First-principles data

ordered In0.25Al0.75P0.5Sb0.5 (R3m, #160) was studied in DFT-PBE, where its calculated band gap equals 0.4 eV.
Within PBEsol0, FeSi-type CoSi (remark: doubtful: the run may have ended in a false, metastable or unconverged electronic or spin state) is found to have a calculated band gap of 0.8 eV.
Within PBE0@PBE, ordered Hf0.5Zr0.5Se2 (I4_1/a, #88) is found to have a calculated band gap of 2.3 eV.
Within hybrid DFT (HSE06), ScInNP (P3m1, #156) is found to have a calculated band gap of 1.5 eV.
Within DFT-PBEsol, CrZrN2 (R-3m, #166) is found to have a calculated band gap of 0.0 eV.
A two-dimensional crystal of BiSbSe3 was studied in HSE06@PBE, where its calculated band gap equals 1.1 eV.
Zn3Cd2MgO6 (Cm, #8) (+2.4% biaxial strain in the (100) plane) was studied in PBEsol+D3(BJ), where its calculated band gap equals 0.5 eV.
Within PBE+D3(BJ), AsVSe2Te2 (P2/m, #10) is found to have a calculated band gap of 0.0 eV.
Mo2WNbS8 (Cm, #8) (at 1.5 GPa) was studied in DFT (LDA), where its calculated band gap equals 0.0 eV.
Within HSE06@PBE, WLi6O6 (R-3, #148) is found to have a calculated band gap of 5.1 eV.
Within GW (G0W0@PBE), AgBF4 (Cmcm, #63) is found to have a calculated band gap of 7.1 eV.
Within GW (G0W0@PBE), ordered Hf0.5Zr0.5O2 (P-4m2, #115) (+0.5% biaxial strain in the (110) plane) is found to have a calculated band gap of 5.8 eV.
When BaZr0.5Ti0.5O3 (alloy, Pm-3m) at ambient pressure is measured, the band gap is 3.3 eV (diffuse reflectance). ordered BaZr0.5Ti0.5O3 (Fm-3m, #225) (at 2.5 GPa) was studied in DFT-PBE, where its calculated band gap equals 2.4 eV.
SnGe2SiO8 (Pmmm) was studied in DFT-PBEsol, where its calculated band gap equals 1.3 eV.
SiCO4 (Cmmm, #65) was studied in DFT (LDA) (remark: doubtful), where its calculated band gap equals 2.3 eV.
In the lab, unstrained TiSrO3 (cubic perovskite, Pm-3m) shows a band gap of 3.25 eV. Within GW (G0W0@PBE), cubic TiSrO3 (-4.5% biaxial strain in the (001) plane) is found to have a calculated band gap of 3.2 eV.
Mg3SSe2 (P3m1, #156) (-1.5% uniaxial strain along [11-20], other dimensions held) was studied in PBE0@PBE, where its calculated band gap equals 4.2 eV.
Within DFT (LDA), KH2PO3S (Cm) is found to have a calculated band gap of 4.7 eV.
Ga2AlPAs2 (I-4m2) (-3.6% biaxial strain in the (100) plane) was studied in HSE06@PBE, where its calculated band gap equals 1.3 eV.
W3MoS4Se4 (Pm) (+1.5% uniaxial strain along [010], other dimensions held) was studied in DFT (LDA), where its calculated band gap equals 0.7 eV.
Within DFT-PBEsol, Ruddlesden-Popper SnBa2O4 (-3% biaxial strain in the (110) plane) is found to have a calculated band gap of 3.0 eV.
PbTiSrBaO6 (Pmm2, #25) was studied in HSE03, where its calculated band gap equals 2.3 eV.
Within mBJ, MgCaNF (I-4m2, #119) is found to have a calculated band gap of 2.7 eV.
Within DFT-PBE, PbSnGeSiO8 (P2, #3) is found to have a calculated band gap of 0.5 eV.